DFT results

According to r²SCAN+rVV10, Al2HgSe2 (P-6m2, No. 187) has a shear modulus G of 14 GPa and a Young's modulus of 36 GPa. According to r2SCAN meta-GGA, the (110) face of PdCs2Si5S12 (I4/mcm, No. 140) (remark: may be polar) has a surface energy γ of 0.27 J/m2. At the r2SCAN meta-GGA level, ZrInCuS3 (Cmcm, No. 63) shows an average volume per atom of 21.1 Å³/atom. According to r2SCAN meta-GGA, a neutral zinc-site vacancy (v_Zn) in VTaZn2La4O12 (P-1, No. 2) has a net moment change per monovacancy (ΔM_vac) of -2 μB. At the r²SCAN+rVV10 level, Bi5K5Te4S6 (P-1, No. 2) shows an average volume per atom of 30.3 Å³/atom. At the r2SCAN meta-GGA level, the (130) face of AlMnTa (Cmcm, No. 63) shows an electron work function of 4.20 eV. At the r²SCAN+rVV10 level, DyLiO2 (R-3m, No. 166) shows a ρ_calc of 6.94 g cm⁻³ and a decomposition energy (negative if stable) of 100 meV per atom. At the DFT (PBEsol) level, AuPt7Zr2 (Amm2, No. 38) shows a ρ_calc of 18.14 g cm⁻³ and a total density of states (TDOS) at EF of 0.27 per eV per atom. According to r²SCAN+U, Ba4Mn4CrO28P7 (P1, No. 1) has a ΔEf of -2.73 eV atom⁻¹. According to HSE06 hybrid DFT, CuSr2SF3 (P4/nmm, No. 129) has a calculated Eg^dir of 2.98 eV and a calculated band-gap energy (incl. SOC) of 2.97 eV. At the r2SCAN meta-GGA level, Sn2AlLiF12 (R-3, No. 148) shows a ΔEf of -3.04 eV atom⁻¹. At the r2SCAN meta-GGA level, the (100) surface of Cu3VSe4 (Fmm2) shows a surface energy γ of 0.57 J/m2. At the r2SCAN meta-GGA level, Pd5Ba2Ge4 (Cmce, No. 64) shows a surface energy of the most stable facet and termination of 0.70 J/m2 and a top-view Pd coverage of the most stable facet of 30 %. According to r2SCAN meta-GGA, Al20Ga3Nb5Sc2 (Amm2, No. 38) has a ρ_calc of 4.46 g cm⁻³, a decomposition energy (negative if stable) of 28 meV per atom, a cohesive energy Ec of 4.45 eV atom⁻¹ and a total density of states (TDOS) at EF of 0.18 per eV per atom. According to r2SCAN meta-GGA, the (116) surface of Sc2NiAl4Ge2 (I4/mmm) (no spin) has a surface energy γ of 1.22 J/m2. At the HSE06 hybrid DFT level, scandium niobate (I-4m2, No. 119) shows a calculated Eg^dir of 3.74 eV. Measurements on ScNbO4 (P2/c) find an optical gap of 4.8 eV (from a fit with excitons, not a Tauc plot, at room temperature, by diffuse reflectance, on a powder). At the r2SCAN meta-GGA level, Cr2ScRbO8 (Pnma, No. 62) shows an average volume per atom of 15.4 Å³/atom. According to r2SCAN meta-GGA, the (111) face of NbRuO4 (P21/c, No. 14) has a surface energy γ of 1.27 J/m2. According to r2SCAN meta-GGA, MnSn (P6/mmm) has a calculated energy band gap of 0.00 eV. According to r2SCAN meta-GGA, Al3MnSc2 (R-3m, No. 166) (remark: the magnetic order is undecided) has a largest site-resolved magnetic moment of 3.41 μB, a volume magnetization μ0M of 0.00 T, a modulus of the electron spin polarization P(EF) of 0.00 % and a ferromagnetic stabilization energy relative to the lowest competing magnetic order of -3 meV per magnetic atom. According to r2SCAN meta-GGA, manganese mononitride (C2, No. 5) has a ρ_calc of 6.10 g cm⁻³, a decomposition energy (negative if stable) of 22 meV per atom, a cohesive energy Ec of 4.57 eV atom⁻¹ and a total density of states (TDOS) at EF of 0.29 per eV per atom. According to r2SCAN meta-GGA, CuKSi4O9 (C2/m, No. 12) has a ρ_calc of 2.54 g cm⁻³, a decomposition energy (negative if stable) of 56 meV per atom and a cohesive energy Ec of 5.88 eV atom⁻¹. According to r²SCAN+rVV10, AlNbK4As4 (I222, No. 23) has a bulk modulus B of 27 GPa. At the r2SCAN meta-GGA level, InLiSiO4 olivine shows a shear modulus G of 64 GPa and a Young's modulus of 161 GPa. At the r2SCAN meta-GGA level, the (110) face of TiAlLaSrO6 (F-43m, No. 216) shows an ionization potential of 6.44 eV. At the r2SCAN meta-GGA level, FeW2Ge6 (Immm, No. 71) shows a magnetic moment of 0.00 μB per atom. According to r²SCAN+rVV10, barium aluminum tantalate (Fm-3m, No. 225) has a ρ_calc of 7.65 g cm⁻³, a decomposition energy (negative if stable) of -25 meV per atom and a cohesive energy Ec of 6.74 eV atom⁻¹. At the r2SCAN meta-GGA level, the (010) face of Ni15Mg8CuO24 (Cm, No. 8) shows a surface energy γ of 1.07 J/m2. At the HSE06 hybrid DFT level, TaHfAlO6 (Pbcn, No. 60) shows a calculated Eg^dir of 5.41 eV and a calculated band-gap energy (incl. SOC) of 5.28 eV. At the r2SCAN meta-GGA level, Ga2Pt5Er (I4/mmm, No. 139) shows a bulk modulus B of 197 GPa. At the r2SCAN meta-GGA level, the (110) face of InMg2CuS4 (I-42m, No. 121) shows a surface energy γ of 0.61 J/m2. At the r2SCAN meta-GGA level, Sc5As2 (Cmcm) (remark: the magnetic order is undecided) shows a magnetic moment of 0.01 μB per atom.